{"formula": "Sc₂TiC₃", "sg": "P3̄m1, no. 164", "xc": "MACE-MPA-0 (machine-learned potential)", "remark": "without LO-TO splitting", "highest-frequency Γ mode without LO–TO splitting [1/cm]": 578}
{"formula": "Mg₃Mn₃Se₂Te₄", "sg": "P3m1, no. 156", "xc": "MACE-MPA-0 (machine-learned potential)", "remark": "without LO-TO splitting", "highest-frequency Γ mode without LO–TO splitting [1/cm]": 280}
{"formula": "NaAg2YCl6", "sg": "R3", "xc": "MACE-MPA-0 (machine-learned potential)", "remark": "without LO-TO splitting", "highest-frequency Γ mode without LO–TO splitting [1/cm]": 247}
{"formula": "Ti₄CrC₂N₃", "sg": "I4mm, no. 107", "xc": "MACE-MPA-0 (machine-learned potential)", "remark": "not the ground state; without LO-TO splitting", "highest-frequency Γ mode without LO–TO splitting [1/cm]": 697}
{"formula": "rhombohedral S", "sg": "R3̄, no. 148", "xc": "DFT-LDA", "remark": "without LO-TO splitting", "highest-frequency Γ mode without LO–TO splitting [1/cm]": 440, "measured": "highest zone-centre phonon = 471 cm⁻¹ (183 K, Raman)"}
{"formula": "Ti2WAl2", "sg": "C2/m", "xc": "EAM (force field)", "remark": "doubtful: it relaxed to a cell whose proportions differ from the given one's by over 8%; without LO-TO splitting", "highest-frequency Γ mode without LO–TO splitting [1/cm]": 283}
{"formula": "SmCsSe2", "sg": "R-3m", "xc": "PET-OMat-S (machine-learned potential)", "remark": "without LO-TO splitting", "highest-frequency Γ mode without LO–TO splitting [1/cm]": 159}
{"formula": "Ba₆MgLi", "sg": "I4/mmm, no. 139", "xc": "DFT (PBEsol)", "remark": "without LO-TO splitting", "highest-frequency Γ mode without LO–TO splitting [1/cm]": 211}
{"formula": "Sc₂IrCoGa₄", "sg": "Amm2, no. 38", "xc": "SevenNet-0 (machine-learned potential)", "remark": "without LO-TO splitting", "highest-frequency Γ mode without LO–TO splitting [1/cm]": 228}
{"formula": "InGa₅P₃As₃", "sg": "Pmm2, no. 25", "xc": "SevenNet-0 (machine-learned potential)", "remark": "without LO-TO splitting", "highest-frequency Γ mode without LO–TO splitting [1/cm]": 350}
{"formula": "CS₂", "sg": "P4₂/mnm, no. 136", "case": "(001)-plane biaxial strain: +1.5%", "xc": "rVV10", "remark": "without LO-TO splitting", "highest-frequency Γ mode without LO–TO splitting [1/cm]": 1480, "measured": "unstrained CS2 (Cmce): highest zone-centre phonon = 1530 cm⁻¹ (ATR infrared)"}
{"formula": "alpha-AlH₃", "case": "at 10 GPa", "xc": "DFT (PBEsol)", "remark": "without LO-TO splitting", "highest-frequency Γ mode without LO–TO splitting [1/cm]": 2004}
{"formula": "NbFeNi", "sg": "Pma2, no. 28", "xc": "MACE-MPA-0 (machine-learned potential)", "remark": "without LO-TO splitting", "highest-frequency Γ mode without LO–TO splitting [1/cm]": 332}
{"formula": "SrYMg₄Pt₂", "sg": "Amm2, no. 38", "xc": "HSE06 hybrid DFT", "remark": "without LO-TO splitting", "highest-frequency Γ mode without LO–TO splitting [1/cm]": 262}
{"formula": "Sn₂HfO₄", "sg": "P4₂/mbc, no. 135", "xc": "MACE-MPA-0 (machine-learned potential)", "remark": "without LO-TO splitting", "highest-frequency Γ mode without LO–TO splitting [1/cm]": 592}
{"formula": "Ba₃ZnO₄", "sg": "R3̄c, no. 167", "xc": "MACE-MPA-0 (machine-learned potential)", "remark": "without LO-TO splitting", "highest-frequency Γ mode without LO–TO splitting [1/cm]": 534}